DFT results

Crystal  Space group  Case  Theory  Remark  Result  measured
TaRuRhAl  P4mm  -  PBEsol  -  bulk modulus 235 GPa  -
Mg2Zn3O5  Cm  +1.5% uniaxial strain along [100], other dimensions held  LDA  -  calculated smallest direct gap 1.571 eV  Zn0.6Mg0.4O (alloy, wurtzite, P63mc): optical gap = 4.35 eV (film, 298 K, approximate, excitonic absorption edge, barrier layers, optical transmittance)
AgCu2Sn  R3m  -  PET-MAD-S 1.6 (machine-learned potential)  -  formation energy 0.12 eV/atom  -
ordered In0.5Ga0.5N  R-3m  under an applied pressure of 16 GPa  r2SCAN+D3(BJ)  -  volume 10.2 Å³/atom  -
Ba2SnRuO6  P4/mmm  -  r2SCAN  -  density of states within about 0.2 eV of the Fermi level 0.220 states/eV per atom; spin polarisation near the Fermi level -78.80 %  -
Ga2AlAs3  Imm2  -  LDA  without LO-TO splitting  highest zone-center phonon frequency 364 cm-1  -
LaZn2  P6/mmm  -  PBE+D3(BJ)  -  calculated band gap 0.00 eV  -
TiGeO4  Pnc2  -  PBE  without LO-TO splitting  highest zone-center phonon frequency 768 cm-1  -
ordered In0.4Ga0.4Al0.2As  R3m  under uniaxial strain of +1% in the [1-100] direction  PET-MAD-S 1.6 (machine-learned potential)  -  energy relative to the unstrained cell 0.682 meV/atom; uniaxial stress, positive in tension 0.871 GPa  -
CdSnO2  P4/nmm  -  LDA  -  calculated smallest direct gap 1.204 eV  -
NaLiTe  P4/nmm  -  PBEsol  -  hole mass (harmonic mean over directions) 0.461 m_e  -
LaCuOSe  P4/nmm  keeping the LaCuOS lattice  PBEsol  -  lowest optical phonon at the zone centre (negative if imaginary) 68.22 cm⁻¹; mean electronic relative permittivity 8.607; long-wavelength refractive index (mean over directions) 2.934  -
ZnAl2P2I2  R3m  under an applied pressure of 1 GPa  LDA  -  volume 24.7 Å³/atom  -
ScPb2TaS6  Fm-3m  -  PBE  -  formation energy -0.80 eV/atom  -
LaAlH6  R-3m  biaxially strained by -0.5% in the (0001) plane  rSCAN  -  energy relative to the unstrained cell 0.563 meV/atom; mean in-plane stress, positive in tension -0.870 GPa  -
In2AlNSb2  I-4m2  -  r2SCAN  doubtful: it includes the strain energy of another functional's geometry  formation energy 0.05 eV/atom  -
InGaAl2P4  Cm  -3% biaxial strain in the (001) plane  PBEsol  -  calculated smallest direct gap 1.509 eV  -
ScCo6P4  P-6m2  -  PBE  -  net magnetic moment 0.00 μB/atom  -
wurtzite ZnO  P63mc  +1.2% uniaxial strain along [0001]  HSEsol  -  calculated band gap 2.27 eV  unstrained ZnO (P63mc): band gap = 3.3 eV (298 K)
ordered Ga0.5Al0.5N  P3m1  biaxially strained by +2% in the (0001) plane  PBEsol  -  calculated smallest direct gap 2.560 eV  -
MnS  Cmc2_1  under uniaxial strain of -2.25% in the [100] direction  MACE-MPA-0 (machine-learned potential)  -  volume 22.8 Å³/atom  unstrained MnS (F-43m): volume = 21.95 Å³/atom (diffraction)
LiPt3B  P6/mmm  -  PBEsol  -  density 14.18 g/cm³; mean distance to the nearest neighbour 2.250 Å; lattice constant a 5.450 Å; lattice constant c 5.490 Å; mean distance from the Li site to its first shell of neighbours 3.032 Å  -
cerussite (PbCO3)  Pnma  -  PBE  doubtful  hole mass (harmonic mean over directions) 3.120 m_e  -
WMoN2  P3m1  -3% biaxial strain in the (0001) plane, other dimensions held  PBE  -  density of states within about 0.2 eV of the Fermi level 0.335 states/eV per atom; energy relative to the unstrained cell 53.13 meV/atom; mean in-plane stress, positive in tension -29.60 GPa  -
ilmenite-type MgGeO3  R-3  -  PET-MAD-S 1.6+D3(BJ) (machine-learned potential)  -  bulk modulus 186 GPa  bulk modulus = 195 GPa (ilmenite, powder, isothermal, diamond anvil cell XRD)
Na2Be3S4  P-6m2  biaxially strained by +2.4% in the (0001) plane  PBE+D3  -  mean electronic relative permittivity 3.731; long-wavelength refractive index (mean over directions) 1.932; birefringence (extraordinary less ordinary index) -0.318  -
LaYAl2O6  I-42m  at 3 GPa  PBEsol  -  volume 10.3 Å³/atom  -
fcc Pd  -  -  r2SCAN  -  volume 15.0 Å³/atom  volume = 14.75 Å³/atom (diffraction)
Chevrel phase Mo6CaS8  -  under uniaxial strain of -0.8% in the [0001] direction  PBEsol  -  volume 17.8 Å³/atom  -
RbAlO2  Fd-3m  biaxially strained by +3% in the (110) plane  LDA  -  mean electron effective mass 0.37 m_e  -
In2PN  R3m  -  PBE  -  volume 21.0 Å³/atom  -
Cu2CN2  I4/mmm  biaxially strained by -0.75% in the (100) plane  r2SCAN  without LO-TO splitting  highest zone-center phonon frequency 2004 cm-1  -